Calculated properties

## Co3(AsO4)2 (Cmce)
r2SCAN+U results
V$_{avg}$ (vs. Li, lower cutoff 1.5 V): 2.65 V
specific capacity for lithium down to 1.5 V: 354 mAh/g
volume change on Li uptake down to 1.5 V: 40 %
share of the capacity that could be charge-compensated by complete reduction of cobalt: 100 %

## tetragonal Mn$_2$BeF$_6$ (I4$_1$/acd, tetragonal)
r2SCAN+U results
formation enthalpy: -3.10 eV per atom

## MgNi4S5 (I4/mmm)
r2SCAN+rVV10 results
largest atomic magnetic moment: 1.27 μ_B
net magnetization: 0.00 T
magnetic energy difference ΔE = E$_{other}$ − E$_{FM}$ (lowest-energy other order): -293 meV per magnetic atom

## Nd2CuAlO6 (P21/c)
DFT-r2SCAN results
remark: 4f moments left out
largest atomic magnetic moment: 1.03 μ_B
net magnetization: 0.00 T
magnetic energy difference ΔE = E$_{other}$ − E$_{FM}$ (lowest-energy other order): -5 meV per magnetic atom

## cubic ScY$_3$P$_4$ (Pm$\bar{3}$m, cubic)
DFT-r2SCAN results
G: 65 GPa
Young's modulus (Y): 158 GPa

## trigonal GaMgAt$_5$ (P$\bar{3}$m1, trigonal)
r2SCAN+rVV10 results
formation enthalpy: -0.41 eV per atom

## tetragonal BiAuW$_5$ (P4mm, tetragonal)
DFT-r2SCAN results
ρ: 16.88 g/cc
E$_{compound}$ − E$_{competing}$ phases: 51 meV atom⁻¹
electronic density of states at the Fermi level N(E$_F$): 0.39 per eV per atom

## cubic HgCuSbSe$_3$ (P2$_1$3, cubic)
r2SCAN+rVV10 results
formation enthalpy: -0.15 eV per atom

## monoclinic VBiO$_4$ (P2$_1$/m, monoclinic)
G0W0 with spin-orbit coupling results
calculated VBM–CBM gap: 2.17 eV

## monoclinic GaCo$_2$As (P2$_1$, monoclinic)
DFT-r2SCAN results
largest atomic magnetic moment: 1.07 μ_B
net magnetization: 0.00 T
magnitude of the spin polarisation of the Fermi-level density of states: 0.00 %

## CuBiSb2 (C2/m)
r2SCAN+rVV10 results
magnetic moment per atom: 0.00 μB/atom

## orthorhombic Ga$_3$TiSi$_2$ (Pmma, orthorhombic)
DFT-r2SCAN results
formation enthalpy: -0.23 eV per atom

## oP10-FeB$_4$
r2SCAN+DMFT at 600 K with a fixed double counting, paramagnetic results
paramagnetic DMFT band gap: 0.0 eV
correlation-induced mass enhancement calculated with DMFT: 1.20
largest DMFT instantaneous on-site magnetic moment (z component): 1.57 μ_B
largest dynamically screened local magnetic moment along a single axis in the paramagnetic phase (DMFT): 0.10 μ_B
experiment: band gap = 0 eV (a metal, no gap)

## orthorhombic Al$_5$AuSi$_4$ (Cmcm, orthorhombic)
DFT-r2SCAN results
E$_{compound}$ − E$_{competing}$ phases: 129 meV atom⁻¹

## orthorhombic In$_2$BeO$_4$ (Pnma, orthorhombic), spin-unpolarized
r2SCAN+U results
mean atomic volume: 11.3 Å3/atom

## rhombohedral Pd$_9$Co$_3$Te$_8$ (R32, rhombohedral)
DFT-r2SCAN results
magnetic moment per atom: 0.00 μB/atom